We ran PBEsol on rhombohedral ZnCdGaSc3O8 in #160 and found that its VRH shear modulus G is 61.08 GPa, its VRH-averaged elastic modulus E is 162.4 GPa, its C11 is 262.2 GPa, its C12 is 123.2 GPa and its C13 is 102.8 GPa. When rhombohedral ZrTi4N5 in #166 is calculated with PET-OMat-S (machine-learned potential), the VRH shear modulus G is 148.2 GPa, the VRH-averaged elastic modulus E is 374.2 GPa, the C11 is 447.8 GPa, the C12 is 156.9 GPa, the C13 is 180.0 GPa and the C33 is 434.1 GPa. We ran MACE-MPA-0 (machine-learned potential) on ZnIn2GeO6 in P-6m2 and found that its VRH shear modulus G is 40.04 GPa, its VRH-averaged elastic modulus E is 107.5 GPa, its C11 is 213.4 GPa, its C12 is 140.6 GPa, its C13 is 92.02 GPa and its C33 is 96.75 GPa. When trigonal HfSSe in #156 is calculated with PBE+D3(BJ), the VRH shear modulus G is 27.33 GPa, the VRH-averaged elastic modulus E is 66.14 GPa, the C11 is 131.4 GPa, the C12 is 25.39 GPa and the C13 is 8.75 GPa. We ran SevenNet-l3i5 (machine-learned potential) on hexagonal HfCd2 in #194 and found that its VRH shear modulus G is 20.08 GPa, its VRH-averaged elastic modulus E is 56.03 GPa, its C11 is 119.0 GPa, its C12 is 68.30 GPa, its C13 is 74.10 GPa and its C33 is 130.5 GPa. When Sr2BiNbO6 in P4/mmm is calculated with MACE-MPA-0 (machine-learned potential), the VRH shear modulus G is 48.71 GPa, the VRH-averaged elastic modulus E is 128.8 GPa, the C11 is 189.8 GPa, the C12 is 122.5 GPa, the C13 is 56.20 GPa and the C33 is 234.1 GPa. We ran SevenNet-0 (machine-learned potential) on FeCoGa2 in Pmc21 and found that its VRH shear modulus G is 29.79 GPa, its VRH-averaged elastic modulus E is 81.60 GPa, its Hill-averaged Poisson ratio is 0.370, its isotropic aggregate V_P is 4.157 km s⁻¹, its polycrystalline transverse sound velocity is 1.890 km s⁻¹ and its Debye temperature derived from elastic moduli is 272.2 K. We ran PBEsol on trigonal HgZnSe2 in #156 and found that its VRH shear modulus G is 18.65 GPa, its VRH-averaged elastic modulus E is 50.35 GPa, its C11 is 77.36 GPa, its C12 is 44.20 GPa, its C13 is 39.50 GPa and its C33 is 105.6 GPa. We ran PET-OMat-S (machine-learned potential) on tetragonal InGaN2 in #115 and found that its VRH shear modulus G is 76.26 GPa, its VRH-averaged elastic modulus E is 193.6 GPa, its C11 is 260.5 GPa, its C12 is 47.24 GPa, its C13 is 109.4 GPa and its C33 is 208.2 GPa. When trigonal Pb3SSe2 in #164 is calculated with PBE, the VRH shear modulus G is 28.71 GPa, the VRH-averaged elastic modulus E is 72.13 GPa, the C11 is 85.61 GPa, the C12 is 25.73 GPa and the C13 is 36.96 GPa. We ran SevenNet-0 (machine-learned potential) on tetragonal Ca2SO in #123 and found that its VRH shear modulus G is 45.21 GPa, its VRH-averaged elastic modulus E is 110.8 GPa, its C11 is 129.7 GPa, its C12 is 44.74 GPa, its C13 is 30.06 GPa and its C33 is 136.4 GPa. We ran MACE-MPA-0 (machine-learned potential) on rhombohedral Mn3PO7 in #160 and found that its VRH shear modulus G is 14.33 GPa, its VRH-averaged elastic modulus E is 41.31 GPa, its C11 is 138.3 GPa, its C12 is 103.2 GPa, its C13 is 96.79 GPa and its C33 is 212.4 GPa. When PbCd2I6 in R3m is calculated with MACE-MPA-0+D3(BJ) (machine-learned potential), the VRH shear modulus G is 7.91 GPa, the VRH-averaged elastic modulus E is 20.09 GPa, the C11 is 31.58 GPa, the C12 is 13.46 GPa, the C13 is 6.64 GPa and the C33 is 20.13 GPa. When CsCl-type ZnRh is calculated with PET-OMat-S (machine-learned potential), the VRH shear modulus G is 68.64 GPa, the VRH-averaged elastic modulus E is 180.9 GPa, the C11 is 221.3 GPa, the C12 is 137.8 GPa, the C44 is 95.76 GPa and the Hill-averaged Poisson ratio is 0.318. When cubic ZnTe in #216 is calculated with MACE-MPA-0 (machine-learned potential), the VRH shear modulus G is 20.50 GPa, the VRH-averaged elastic modulus E is 53.57 GPa, the C11 is 62.66 GPa, the C12 is 37.95 GPa, the C44 is 28.78 GPa and the Hill-averaged Poisson ratio is 0.307. As measured, it has a shear modulus of 23 GPa (polycrystal, 298 K), a Young's modulus of 61.1 GPa, a C11 of 71.1 GPa (298 K), a C12 of 40.7 GPa (cubic), a C44 of 31.15 GPa (cubic, single crystal, 298 K, constant E) and a Poisson's ratio of 0.3 (isotropic average of measured elastic constants). We ran LDA on monoclinic HfZrCl4F4 in #3 and found that its VRH shear modulus G is 10.88 GPa and its VRH-averaged elastic modulus E is 28.78 GPa.